First-principles data

r2SCAN+D4 gives BiN$_9$ (P$\bar{1}$) a ΔE$_f$ of 0.5 eV per atom.
r2SCAN+U predicts that Magnéli phase V5O9 (P-1) has a ρ of 4.67 g/cm3, an energy above the convex hull of competing phases of 1 meV atom⁻¹ and a density of states at the Fermi energy of 0.12 per eV per atom.
r2SCAN meta-GGA predicts that the (101) surface of CaPtCd (Pnma) has a work function of 3.0 eV.
DD-r2SCANH with spin-orbit coupling gives AlZnCdSbTe$_2$ (Cm) a lowest direct band-to-band transition energy minus band gap in DD-r2SCANH of 0.00 eV.
In the lab, Nd2Te4O11 (C2/c) shows a volume of 15.18 Å³/atom (diffraction). HSE06 hybrid DFT gives Nd$_2$Te$_4$O$_{11}$ (C2/c) a mean atomic volume of 16 Å^3/atom.
strained cells' levels (r2SCAN, without spin-orbit coupling) predicts that MgBeSn2P4 (I-4) has a conduction-band deformation potential of 1.7 eV.
HSE06 hybrid DFT gives HgK$_2$SiTe$_4$ (I$\bar{4}$2m) (temperature: 300) a largest principal value of the lattice thermal conductivity tensor at 300 K (HSE06, phonon BTE) of 0.92 W/mK, an average isotopically pure lattice thermal conductivity at 300 K (BTE, HSE06) of 0.55 W/mK, a HSE06-BTE ratio of four-phonon to total scattering for heat-conducting modes at T = 300 K of 20.5 %, a thermal-conductivity-weighted median phonon mean free path at 300 K from HSE06 BTE calculations of 8.6 nm, a lattice contribution to the a-axis thermal conductivity at 300 K (HSE06 + BTE) of 0.34 W/mK and a bb component of the lattice thermal conductivity tensor at 300 K (BTE with HSE06 force constants) of 0.34 W/mK.
anisotropic Eliashberg theory in r2SCAN predicts that lanthanum mercury telluride (La$_4$HgTe$_3$) (Pm$\bar{3}$m) has an anisotropic Eliashberg T$_c$ (r2SCAN) of 0.0 K.